DD-r2SCANH with spin-orbit coupling gives TaCu$_{2}$AgTe$_{2}$S$_{2}$ (space group Cmm2) a calculated band gap of 2.1 eV. r2SCAN gives Ru$_{6}$Dy$_{2}$CsGe$_{4}$As$_{2}$ (space group I4/mmm) (remark: 4f levels left out) a calculated band gap of 0.0 eV. HSE06 gives Ca$_{3}$Ga$_{3}$Ge$_{2}$TaO$_{14}$ (space group P321) a calculated band gap of 5.5 eV. r2SCAN gives Pd2RhSbTe2 (space group Pnma) a calculated band gap of 0.0 eV. GW (G₀W₀@r2SCAN) gives wurtzite-derived Mg2SbN3 (space group Cmc21) (start: r²SCAN) a calculated band gap of 3.2 eV. HSE06 gives CsBa$_{3}$HfTa$_{2}$O$_{12}$B (space group P4bm) a calculated band gap of 3.0 eV. HSEsol predicts that lithium niobate-type MgGeO$_{3}$ has a calculated band gap of 4.9 eV. Experiment gives MgGeO3 (Pbca) an optical gap of 5.68 eV (polycrystal, 295 K, diffuse reflectance). r2SCAN+rVV10 gives PdBiTe (space group P6$_{3}$/mmc) a calculated band gap of 0.0 eV. Experiment gives PdBiTe (C2) a band gap of 0 eV (a metal, no gap). HSE06 gives Li$_{10}$MgP$_{4}$O$_{16}$ (space group Pm) a calculated band gap of 6.8 eV. PBEsol predicts that NiYSi (space group I4$_{1}$md) has a calculated band gap of 0.0 eV. HSE06 gives Cd4SeS3 (space group I-42m) a calculated band gap of 1.9 eV. HSE06 gives La2Pt2O7 (space group Fd-3m) a calculated band gap of 2.5 eV. HSE06 gives BN (space group P$\bar{6}$2c) a calculated band gap of 5.3 eV. As measured, BN (phase not stated) has a band gap of 5.9 eV (298 K). r2SCAN gives CrSiTeO8 (space group C2221) a calculated band gap of 2.4 eV. r2SCAN+rVV10 gives Bi$_{2}$YO$_{4}$I (space group P4/mmm) a calculated band gap of 1.9 eV. r2SCAN gives BaPtO2 (space group Pnma) a calculated band gap of 2.1 eV.